Computed values

compound  symmetry  case  functional  remark  result  experiment
β-NiMn  -  -  DFT (PBE)  not the ground state  net magnetic moment μ 0.00 μB per atom  -
kesterite-type SnZnCu$_2$Se$_4$  -  under uniaxial strain of -4.5% in the [001] direction, other dimensions fixed  DFT (PBE)  -  total energy per atom referenced to zero strain 12.35 meV per atom; uniaxial normal stress (compression negative) -3.645 GPa  -
C49 TiSi$_2$  Cmcm, #63  [010] axis strained uniaxially by +1%  DFT (PBE)  -  longest Ti–X distance (X = first-shell neighbor) 2.841 Å; strain averaged over the two transverse directions -0.158 %  -
tetragonal ordered Ge$_{0.9}$Si$_{0.1}$  I$\bar{4}$m2, #119  (001) biaxial strain, ε = +2.4%  r2SCAN meta-GGA  -  cell volume per atom 23.2 Å³ per atom  -
TiSeTe  -  sheet  HSE06 hybrid DFT  doubtful  EA 4.95 eV  -
tetragonal Sc$_2$GaInN$_4$  P$\bar{4}$2m, #111  -  SevenNet-l3i5+D3(BJ) (machine-learned potential)  -  Voigt–Reuss–Hill shear modulus 47.81 GPa; VRH Young's modulus 129.3 GPa; elastic constant C$_{11}$ 183.4 GPa; elastic constant C$_{12}$ 129.8 GPa; elastic constant C$_{13}$ 125.5 GPa; elastic constant C$_{33}$ 185.2 GPa  -
GaAl2PAs2  I-4m2  +2% biaxial strain in the (001) plane  PBE+D3(BJ)  -  total energy per atom referenced to zero strain 6.048 meV per atom; mean in-plane stress σ$_∥$ (positive = tensile) 2.170 GPa  -
FeCl2  C2/m  +1.5% biaxial strain in the (001) plane  DFT (PBEsol)  not the ground state  maximum site-projected spin moment 3.364 μB  unstrained FeCl2 (hexagonal, R-3m): ordered moment = 4.4 μB (for Fe, neutron diffraction)
PbTi2ZrO6  P4/mmm  -  WC  -  density of electronic states g(E) within roughly 0.2 eV on either side of the Fermi level 0.319 states/eV per atom  -
ordered GaAl0.5In0.5O3  R3  -1% biaxial strain in the (0001) plane  HSE06@PBE  -  calculated electronic band gap 4.16 eV  -
rhombohedral GaZnScO$_4$  R3m, #160  in the ScZnInO$_4$ lattice  DFT-LDA  -  electron effective mass 0.23 m_e  -
GaSc4N5  R-3m  -  DFT (PBE)  -  formation energy -1.50 eV per atom  -
rhombohedral GaCuOTe  R3m, #160  P = 2 GPa  r2SCAN meta-GGA  -  density of electronic states g(E) within roughly 0.2 eV on either side of the Fermi level 0.371 states/eV per atom  -
LiAsO3  R-3c  -  HSE06@PBE  -  calculated minimum vertical band gap 4.253 eV  -
TiS$_2$  -  freestanding sheet  HSEsol  -  calculated electronic band gap 0.69 eV  -
trigonal Ga$_3$N$_2$Sb  P3m1, #156  +2.25% (0001) biaxial strain, out-of-plane dimension fixed  MS2  -  calculated electronic band gap 0.00 eV  -
TaWAl10  P312  -1.2% uniaxial strain along [11-20]  SevenNet-l3i5 (machine-learned potential)  -  cell volume per atom 15.7 Å³ per atom  -
orthorhombic FeRuCTe  Pmn2$_1$, #31  -  DFT (PBEsol)  -  cell parameter a 3.205 Å; b 6.371 Å; unit cell dimension c 5.748 Å; crystallographic density D$_x$ 8.392 g/cc; mean nearest-neighbour distance 2.035 Å  -
orthorhombic NiIrSi$_2$  Pmm2, #25  -  WC  -  density of electronic states g(E) within roughly 0.2 eV on either side of the Fermi level 0.286 states/eV per atom; average v$_F$ 5.427 10⁵ m/s  -
C15 Al$_2$Sc  Fd$\bar{3}$m, #227  -  r2SCAN meta-GGA  -  cell volume per atom 18.0 Å³ per atom  -
hexagonal Co$_9$BaAs$_3$P$_2$  P6$_3$/mmc, #194  -  DFT (PBE)  -  cell volume per atom 13.8 Å³ per atom  -
hexagonal BaHCl  P6$_3$/mmc, #194  -  RPBE  doubtful: it relaxed to a cell whose proportions differ from the given one's by over 8%  cell volume per atom 25.8 Å³ per atom  BaHCl (P4/nmm): volume = 23.32 Å³/atom (diffraction)
LiCrTiO4  Imma  -  PBE+U  -  formation energy -2.89 eV per atom  -
triclinic V$_3$Fe$_2$Ca$_5$O$_{14}$  P1, #1  -  PBE+U  -  cell volume per atom 12.8 Å³ per atom  -
alpha-Ti$_2$O$_3$  -  -  PW91  -  cell volume per atom 10.5 Å³ per atom  volume = 10.44 Å³/atom (diffraction)
hexagonal BiTlS$_2$  P6$_3$/mmc, #194  in the TlInS$_2$ lattice  DFT (PBEsol)  -  density of electronic states g(E) within roughly 0.2 eV on either side of the Fermi level 0.035 states/eV per atom; Voigt–Reuss–Hill shear modulus 25.38 GPa; VRH Young's modulus 68.08 GPa; elastic constant C$_{11}$ 89.20 GPa; elastic constant C$_{12}$ 56.45 GPa; elastic constant C$_{13}$ 61.55 GPa  -
α-PbO  -  (001) biaxial strain, ε = -0.5%  PBE+D3(BJ)  without LO-TO splitting  highest phonon wavenumber at q = 0 (without LO–TO splitting) 404 1/cm  -
diamond cubic Si  Fd-3m  -  PBE0  -  calculated electronic band gap 1.81 eV  band gap = 1.12 eV (cubic, 298 K)
Mn3Ge  Pm-3m  on the lattice of Ni3Ge  DFT (PBE)  -  net magnetic moment μ 1.25 μB per atom  unstrained Mn3Ge (D0_22, I4/mmm): saturation moment per atom = 0.23 μB (298 K, composition Mn3.4Ge)
monoclinic MgCaH$_4$  P2$_1$/m, #11  (010) biaxial strain, ε = -2.25%  DFT (PBE)  -  longest Mg–X distance (X = first-shell neighbor) 2.120 Å; out-of-plane strain normal to (010) 1.376 %  -
hexagonal ZnNaCO$_3$F  P$\bar{6}$m2, #187  P = 6 GPa  mBJ  -  electron effective mass 0.57 m_e  -
hexagonal BiBr$_3$  P6$_3$22, #182  (0001) biaxial strain, ε = -3%  DFT-LDA  -  reciprocal of the direction-averaged inverse hole effective mass 3.078 m_e; total energy per atom referenced to zero strain 7.772 meV per atom; mean in-plane stress σ$_∥$ (positive = tensile) -1.336 GPa  -